First-principles data

Li7Si2AsO10 (space group Cm)
functional: a learned potential, on a structure that the potential relaxed and DFT didn't
volume after relaxation with a machine-learning interatomic potential instead of DFT: 9.83 Å³ per atom
formation energy from a machine-learning potential on its own relaxed structure without DFT relaxation: -2.593 eV/atom
machine-learned force field energy above the hull of competing phases (MLFF-optimised geometry, not optimised by DFT): 21 meV/atom

Co5Cs2O10 (space group R-3m, #166)
functional: a learned potential, on a structure that the potential relaxed and DFT didn't
volume after relaxation with a machine-learning interatomic potential instead of DFT: 16.03 Å³ per atom
formation energy from a machine-learning potential on its own relaxed structure without DFT relaxation: -1.235 eV/atom
machine-learned force field energy above the hull of competing phases (MLFF-optimised geometry, not optimised by DFT): 138 meV/atom

Mn2Ba4OS5 (space group C2221, #20)
functional: a learned potential, on a structure that the potential relaxed and DFT didn't
volume after relaxation with a machine-learning interatomic potential instead of DFT: 26.16 Å³ per atom
formation energy from a machine-learning potential on its own relaxed structure without DFT relaxation: -2.107 eV/atom
machine-learned force field energy above the hull of competing phases (MLFF-optimised geometry, not optimised by DFT): 75 meV/atom

PtNaCs (space group Pnma, #62)
functional: a learned potential, on a structure that the potential relaxed and DFT didn't
volume after relaxation with a machine-learning interatomic potential instead of DFT: 29.93 Å³ per atom
formation energy from a machine-learning potential on its own relaxed structure without DFT relaxation: 0.050 eV/atom
machine-learned force field energy above the hull of competing phases (MLFF-optimised geometry, not optimised by DFT): 175 meV/atom

VAl2MgO12H12 (space group R3, #146)
functional: a learned potential, on a structure that the potential relaxed and DFT didn't
volume after relaxation with a machine-learning interatomic potential instead of DFT: 7.16 Å³ per atom
formation energy from a machine-learning potential on its own relaxed structure without DFT relaxation: -1.804 eV/atom
machine-learned force field energy above the hull of competing phases (MLFF-optimised geometry, not optimised by DFT): 56 meV/atom

Pd2Sb (space group I4/mmm)
functional: a learned potential, on a structure that the potential relaxed and DFT didn't
volume after relaxation with a machine-learning interatomic potential instead of DFT: 16.68 Å³ per atom
formation energy from a machine-learning potential on its own relaxed structure without DFT relaxation: -0.483 eV/atom
machine-learned force field energy above the hull of competing phases (MLFF-optimised geometry, not optimised by DFT): 64 meV/atom

Al2BaB2O7 (space group Pmn21, #31)
functional: a learned potential, on a structure that the potential relaxed and DFT didn't
volume after relaxation with a machine-learning interatomic potential instead of DFT: 10.84 Å³ per atom
formation energy from a machine-learning potential on its own relaxed structure without DFT relaxation: -3.205 eV/atom
machine-learned force field energy above the hull of competing phases (MLFF-optimised geometry, not optimised by DFT): 24 meV/atom

TaHfInO6 (space group P21, #4)
functional: a learned potential, on a structure that the potential relaxed and DFT didn't
volume after relaxation with a machine-learning interatomic potential instead of DFT: 11.35 Å³ per atom
formation energy from a machine-learning potential on its own relaxed structure without DFT relaxation: -3.030 eV/atom
machine-learned force field energy above the hull of competing phases (MLFF-optimised geometry, not optimised by DFT): 48 meV/atom

C20Sb3O2F5 (space group P1, #1)
functional: a learned potential, on a structure that the potential relaxed and DFT didn't
volume after relaxation with a machine-learning interatomic potential instead of DFT: 13.32 Å³ per atom
formation energy from a machine-learning potential on its own relaxed structure without DFT relaxation: -0.674 eV/atom
machine-learned force field energy above the hull of competing phases (MLFF-optimised geometry, not optimised by DFT): 35 meV/atom

CsCuCd2Se3 (space group P42/mmc)
functional: a learned potential, on a structure that the potential relaxed and DFT didn't
volume after relaxation with a machine-learning interatomic potential instead of DFT: 27.78 Å³ per atom
formation energy from a machine-learning potential on its own relaxed structure without DFT relaxation: -0.772 eV/atom
machine-learned force field energy above the hull of competing phases (MLFF-optimised geometry, not optimised by DFT): 59 meV/atom

RuSrN2 (space group P4/mmm, #123)
functional: a learned potential, on a structure that the potential relaxed and DFT didn't
volume after relaxation with a machine-learning interatomic potential instead of DFT: 14.04 Å³ per atom
formation energy from a machine-learning potential on its own relaxed structure without DFT relaxation: -0.254 eV/atom
machine-learned force field energy above the hull of competing phases (MLFF-optimised geometry, not optimised by DFT): 88 meV/atom

Rh2Ca2Ge (space group Fdd2, #43)
functional: a learned potential, on a structure that the potential relaxed and DFT didn't
volume after relaxation with a machine-learning interatomic potential instead of DFT: 20.66 Å³ per atom
formation energy from a machine-learning potential on its own relaxed structure without DFT relaxation: -0.622 eV/atom
machine-learned force field energy above the hull of competing phases (MLFF-optimised geometry, not optimised by DFT): 16 meV/atom

Na4SiO4 (space group P-1, #2)
functional: a learned potential, on a structure that the potential relaxed and DFT didn't
volume after relaxation with a machine-learning interatomic potential instead of DFT: 12.55 Å³ per atom
formation energy from a machine-learning potential on its own relaxed structure without DFT relaxation: -2.380 eV/atom
machine-learned force field energy above the hull of competing phases (MLFF-optimised geometry, not optimised by DFT): -71 meV/atom
lab value: volume 12.71 Å³/atom (diffraction), formation enthalpy -2100 kJ/mol (298 K, Kubaschewski's thermochemical tables)

TiRhLiO4 (space group Pmc21, #26)
functional: a learned potential, on a structure that the potential relaxed and DFT didn't
volume after relaxation with a machine-learning interatomic potential instead of DFT: 10.14 Å³ per atom
formation energy from a machine-learning potential on its own relaxed structure without DFT relaxation: -2.224 eV/atom
machine-learned force field energy above the hull of competing phases (MLFF-optimised geometry, not optimised by DFT): 37 meV/atom

Cd6SmK2 (space group P6/mmm, #191)
functional: a learned potential, on a structure that the potential relaxed and DFT didn't
volume after relaxation with a machine-learning interatomic potential instead of DFT: 27.01 Å³ per atom
formation energy from a machine-learning potential on its own relaxed structure without DFT relaxation: -0.072 eV/atom
machine-learned force field energy above the hull of competing phases (MLFF-optimised geometry, not optimised by DFT): 115 meV/atom

Be (space group Pnma)
functional: a learned potential, on a structure that the potential relaxed and DFT didn't
volume after relaxation with a machine-learning interatomic potential instead of DFT: 7.94 Å³ per atom
formation energy from a machine-learning potential on its own relaxed structure without DFT relaxation: 0.056 eV/atom
machine-learned force field energy above the hull of competing phases (MLFF-optimised geometry, not optimised by DFT): 56 meV/atom
lab value: Be (P63/mmc): volume 8.11 Å³/atom (diffraction)